Pd<sub>3</sub>I<sub>2</sub>O<sub>12</sub> in C2 | r2SCAN+rVV10 | largest atomic magnetic moment: 1.24 Bohr magnetons | saturation magnetic polarisation J<sub>s</sub>: 0.00 T | energy by which FM order is favored over the best competing order: -31 meV per magnetic atom
TlFe(SeO<sub>3</sub>)<sub>2</sub> in R3 | GGA-PBE | largest atomic magnetic moment: 3.77 Bohr magnetons | saturation magnetic polarisation J<sub>s</sub>: 0.00 T | energy by which FM order is favored over the best competing order: -41 meV per magnetic atom
RbCaO<sub>3</sub>(O<sub>2</sub>)<sub>2</sub> in Pm | r2SCAN meta-GGA | largest atomic magnetic moment: 0.33 Bohr magnetons | saturation magnetic polarisation J<sub>s</sub>: 0.08 T | energy by which FM order is favored over the best competing order: -5.5 meV per magnetic atom
MnRu in Pnma | r2SCAN meta-GGA | largest atomic magnetic moment: 3.45 Bohr magnetons | saturation magnetic polarisation J<sub>s</sub>: 0.00 T | magnitude of the spin polarisation of the Fermi-level density of states: 0.0 % | energy by which FM order is favored over the best competing order: -198 meV per magnetic atom
cesium chromium trichloride in I4/mcm | r2SCAN+U | largest atomic magnetic moment: 3.48 Bohr magnetons | saturation magnetic polarisation J<sub>s</sub>: 0.35 T | energy by which FM order is favored over the best competing order: 1 meV per magnetic atom [experiment: CsCrCl3 (phase not stated): ordered moment = 3.2 μB (for Cr, neutron diffraction)]
Ba<sub>2</sub>AgFeS<sub>4</sub> in P2<sub>1</sub>/m | r2SCAN+rVV10 | largest atomic magnetic moment: 3.51 Bohr magnetons | saturation magnetic polarisation J<sub>s</sub>: 0.00 T | energy by which FM order is favored over the best competing order: -66 meV per magnetic atom
CeUO4 in R-3m | r2SCAN+U | largest atomic magnetic moment: 0.96 Bohr magnetons | saturation magnetic polarisation J<sub>s</sub>: 0.00 T | energy by which FM order is favored over the best competing order: -1 meV per magnetic atom
NH<sub>4</sub>VCl<sub>3</sub> in P-3 | r2SCAN+rVV10 | largest atomic magnetic moment: 2.37 Bohr magnetons | saturation magnetic polarisation J<sub>s</sub>: 0.00 T | energy by which FM order is favored over the best competing order: -161 meV per magnetic atom
FeHf(BO<sub>3</sub>)<sub>2</sub> in R-3 | GGA-PBE | largest atomic magnetic moment: 3.40 Bohr magnetons | saturation magnetic polarisation J<sub>s</sub>: 0.00 T | energy by which FM order is favored over the best competing order: -2 meV per magnetic atom
BaCrF<sub>4</sub> in Cmc2<sub>1</sub> | r2SCAN+U | largest atomic magnetic moment: 3.07 Bohr magnetons | saturation magnetic polarisation J<sub>s</sub>: 0.00 T | energy by which FM order is favored over the best competing order: -12 meV per magnetic atom
LiAgFe<sub>2</sub>Te<sub>4</sub> in I-42m | r2SCAN+rVV10 | largest atomic magnetic moment: 3.44 Bohr magnetons | saturation magnetic polarisation J<sub>s</sub>: 0.00 T | energy by which FM order is favored over the best competing order: -365.8 meV per magnetic atom
Na2BaRuO5 in I4/mcm | r2SCAN meta-GGA | largest atomic magnetic moment: 0.71 Bohr magnetons | saturation magnetic polarisation J<sub>s</sub>: 0.17 T | magnitude of the spin polarisation of the Fermi-level density of states: 100 % | energy by which FM order is favored over the best competing order: 4 meV per magnetic atom
TiNiAl in Cmcm | r2SCAN meta-GGA | largest atomic magnetic moment: 0.76 Bohr magnetons | saturation magnetic polarisation J<sub>s</sub>: 0.30 T | magnitude of the spin polarisation of the Fermi-level density of states: 22 % | energy by which FM order is favored over the best competing order: 12 meV per magnetic atom
FeBeB in Pnma | r2SCAN meta-GGA | largest atomic magnetic moment: 1.37 Bohr magnetons | saturation magnetic polarisation J<sub>s</sub>: 0.00 T | magnitude of the spin polarisation of the Fermi-level density of states: 0.0 % | energy by which FM order is favored over the best competing order: -53 meV per magnetic atom
MoClF2 in I41/amd | r2SCAN+U | largest atomic magnetic moment: 1.72 Bohr magnetons | saturation magnetic polarisation J<sub>s</sub>: 0.00 T | energy by which FM order is favored over the best competing order: -33.4 meV per magnetic atom
Fe<sub>7</sub>Co<sub>9</sub> in Pm-3m | r2SCAN meta-GGA | largest atomic magnetic moment: 3.08 Bohr magnetons | saturation magnetic polarisation J<sub>s</sub>: 2.41 T | magnitude of the spin polarisation of the Fermi-level density of states: 58 % | energy by which FM order is favored over the best competing order: 73 meV per magnetic atom
TiMnRh<sub>2</sub> in Fm-3m | r2SCAN meta-GGA | largest atomic magnetic moment: 3.99 Bohr magnetons | saturation magnetic polarisation J<sub>s</sub>: 1.00 T | magnitude of the spin polarisation of the Fermi-level density of states: 25 % | energy by which FM order is favored over the best competing order: 83 meV per magnetic atom
Cu<sub>3</sub>Mn<sub>4</sub>IrO<sub>12</sub> in R-3 | r2SCAN meta-GGA | largest atomic magnetic moment: 4.51 Bohr magnetons | saturation magnetic polarisation J<sub>s</sub>: 0.00 T | magnitude of the spin polarisation of the Fermi-level density of states: 3 % | energy by which FM order is favored over the best competing order: -6 meV per magnetic atom
LuCmO<sub>3</sub> in R-3 | r2SCAN meta-GGA | largest atomic magnetic moment: 6.32 Bohr magnetons | saturation magnetic polarisation J<sub>s</sub>: 0.00 T | energy by which FM order is favored over the best competing order: -19 meV per magnetic atom
NiTcF<sub>6</sub> in P-31c | r2SCAN+U | largest atomic magnetic moment: 1.75 Bohr magnetons | saturation magnetic polarisation J<sub>s</sub>: 0.12 T | energy by which FM order is favored over the best competing order: -21 meV per magnetic atom
monoclinic silver manganese fluoride (AgMnF4) in P2_1/c | r2SCAN meta-GGA (remark: the magnetic order is undecided) | largest atomic magnetic moment: 3.26 Bohr magnetons | saturation magnetic polarisation J<sub>s</sub>: 0.60 T | energy by which FM order is favored over the best competing order: 0.0 meV per magnetic atom
BaYMn<sub>2</sub>O<sub>5</sub> in P4/mmm | r2SCAN meta-GGA | largest atomic magnetic moment: 3.54 Bohr magnetons | saturation magnetic polarisation J<sub>s</sub>: 0.00 T | magnitude of the spin polarisation of the Fermi-level density of states: 0.0 % | energy by which FM order is favored over the best competing order: -138 meV per magnetic atom [experiment: BaYMn2O5 (P4/nmm): ordered moment = 3.91 μB (for Mn, powder neutron diffraction), saturation moment per atom = 0.1056 μB (powder, magnetization)]
Na<sub>5</sub>Sc<sub>3</sub>Mo<sub>2</sub>O<sub>10</sub> in C2/m | r2SCAN meta-GGA | largest atomic magnetic moment: 1.15 Bohr magnetons | saturation magnetic polarisation J<sub>s</sub>: 0.00 T | energy by which FM order is favored over the best competing order: -169 meV per magnetic atom
Mn<sub>2</sub>IrGe in I-4m2 | r2SCAN meta-GGA | largest atomic magnetic moment: 3.64 Bohr magnetons | saturation magnetic polarisation J<sub>s</sub>: 0.00 T | magnitude of the spin polarisation of the Fermi-level density of states: 0.0 % | energy by which FM order is favored over the best competing order: -233 meV per magnetic atom
Ba<sub>4</sub>Ir<sub>5</sub>Cd in C2/m | r2SCAN meta-GGA | largest atomic magnetic moment: 0.40 Bohr magnetons | saturation magnetic polarisation J<sub>s</sub>: 0.00 T | magnitude of the spin polarisation of the Fermi-level density of states: 0.0 % | energy by which FM order is favored over the best competing order: -3 meV per magnetic atom
NaNi<sub>2</sub>AlO<sub>4</sub> in Cmmm | r2SCAN+U | largest atomic magnetic moment: 1.66 Bohr magnetons | saturation magnetic polarisation J<sub>s</sub>: 0.00 T | energy by which FM order is favored over the best competing order: -105.8 meV per magnetic atom
Sc<sub>6</sub>ZnGa in P-6m2 | r2SCAN meta-GGA | largest atomic magnetic moment: 0.33 Bohr magnetons | saturation magnetic polarisation J<sub>s</sub>: 0.18 T | magnitude of the spin polarisation of the Fermi-level density of states: 71 % | energy by which FM order is favored over the best competing order: 37 meV per magnetic atom
K<sub>2</sub>AgFeCl<sub>6</sub> in P2<sub>1</sub>/c | r2SCAN+rVV10 | largest atomic magnetic moment: 3.94 Bohr magnetons | saturation magnetic polarisation J<sub>s</sub>: 0.00 T | energy by which FM order is favored over the best competing order: -34 meV per magnetic atom
CaCrSiS<sub>4</sub> in I-4 | r2SCAN+rVV10 | largest atomic magnetic moment: 3.31 Bohr magnetons | saturation magnetic polarisation J<sub>s</sub>: 0.00 T | energy by which FM order is favored over the best competing order: -4.1 meV per magnetic atom
UTcRuGa in F-43m | GGA-PBE | largest atomic magnetic moment: 0.84 Bohr magnetons | saturation magnetic polarisation J<sub>s</sub>: 0.12 T | magnitude of the spin polarisation of the Fermi-level density of states: 64 % | energy by which FM order is favored over the best competing order: 13 meV per magnetic atom
MnNi<sub>6</sub>AlH in P4mm | r2SCAN meta-GGA (remark: the magnetic order is undecided) | largest atomic magnetic moment: 3.65 Bohr magnetons | saturation magnetic polarisation J<sub>s</sub>: 0.72 T | magnitude of the spin polarisation of the Fermi-level density of states: 19 % | energy by which FM order is favored over the best competing order: 0.0 meV per magnetic atom
CsKMo<sub>2</sub>F<sub>6</sub> in F-43m | r2SCAN+U (remark: the magnetic order is undecided) | largest atomic magnetic moment: 3.42 Bohr magnetons | saturation magnetic polarisation J<sub>s</sub>: 0.12 T